Formula; Symmetry; System; Method; Remark; Ionization energy [eV]; measured
Zr2N2O; I4/mmm; (101)-oriented surface, 3.8 Å thin film; GAM; -; 5.1; -
Cd4ZnTe5; I-4; (100)-oriented surface, 10.1 Å thin film; DFT-PBEsol; -; 5.1; -
La2CoAlO6; R-3; (11-20)-oriented surface, 10.7 Å thin film; BLYP; -; 4.6; -
TeAsCl; P6_3mc; 2D sheet, 1L nanosheet; mBEEF; doubtful; 7.5; -
SrHOBr; P63mc; (11-20) surface, 8.3 Å film; r2SCAN+D3(BJ); -; 6.3; -
GeSiN2O; Cc; (010)-oriented surface, 5.6 Å thin film; MS1; -; 6.4; -
CmCl3; P6_3/m; (0001)-oriented surface, 4.1 Å thin film; DFT-HSE06; -; 8.7; -
Al4AsSb3; P3m1; (11-20)-oriented surface, 8.5 Å thin film; DFT-r2SCAN; -; 5.3; -
LaS2; Pnma; (100) surface, 12.1 Å film; r2SCAN+D3(BJ)-ATM; -; 4.3; -
Ge4S2SeTe; P2_1/m; (010)-oriented surface, 5.9 Å thin film; DFT-HSE06; -; 4.9; -
Mg2GeSe4; I-42m; (101)-oriented surface, 10.5 Å thin film; DFT-r2SCAN; -; 6.4; -
CsSnFBr2; P2_1/m; (010)-oriented surface, 10.9 Å thin film; r2SCAN+D3(BJ)+SOC; -; 5.1; -
Hf3TiS3Se5; -; 2D sheet; TM; -; 5.7; -
lanthanum orthoantimonate (LaSbO4); C2/c; (001)-oriented surface, 10.2 Å thin film; DFT-PBEsol; -; 5.7; -
tetragonal bismuth(III) oxybromide; -; 2D sheet, 1L nanosheet; rev-vdW-DF2; -; 7.5; BiOBr (P4/nmm): ionisation energy 5.94 eV (as-prepared powder, UPS)
SnPtS2Se2; C2/m; 2D sheet, 2 layers thick; mTASK; -; 5.9; -
monoclinic HfO2; P21/c; (100) surface, 5.0 Å film; DFT-HSE06; -; 8.4; -
Cd3HgTe4; P3m1; (11-20)-oriented surface, 11.5 Å thin film; DFT (LDA); -; 5.4; -
AcOH; F-43m; (110)-oriented surface, 10.3 Å thin film; SCAN; -; 4.3; -
InSb5Se4Te5; Cm; 2D sheet, 1L nanosheet; TASK; doubtful; 4.9; -
Rb4Hg2O; C2/m; (010) surface, 8.5 Å film; DFT-r2SCAN; doubtful: the cells may differ in a second way, such as a distortion that only some of them made, so their differences needn't come from the stated change; 1.9; -
In4AlP4As; I-4m2; (100) surface, 6.2 Å film; DFT-HSE06; -; 5.5; -
HfTiV2O8; Cmmm; (010)-oriented surface, 9.9 Å thin film; DFT-HSE06; -; 6.3; -
BeZnTe2; Pmc21; (010) surface, 7.1 Å film; mTASK; -; 5.4; -
cadmium monosulfide (CdS); R3m; (11-20)-oriented surface, 10.3 Å thin film; DFT-r2SCAN; -; 6.3; CdS (P63mc): ionisation energy 7.26 eV (photoemission)
K2MnH6; Fm-3m; (110)-oriented surface, 11.4 Å thin film; DFT-HSE06; -; 6.4; -
YTlSeTe; P-6m2; (11-20)-oriented surface, 6.3 Å thin film; DFT-HSE06; -; 4.7; -
Cs2NiPo2; Immm; (010)-oriented surface, 4.2 Å thin film; DFT-r2SCAN; -; 3.4; -
barium zinc oxide (BaZnO2); Pna2_1; (100)-oriented surface, 9.5 Å thin film; r2SCAN+D3(BJ); -; 2.6; -
lanthanum scandium oxide (LaScO3); P2_1/m; (001)-oriented surface, 6.4 Å thin film; DFT-r2SCAN; -; 5.4; -
CsNaMgO2; C2/c; (001) surface, 9.7 Å film; DFT-PBEsol; -; 3.2; -
RbPtO6I; P312; (11-20)-oriented surface, 10.4 Å thin film; vdW-DF2; -; 6.1; -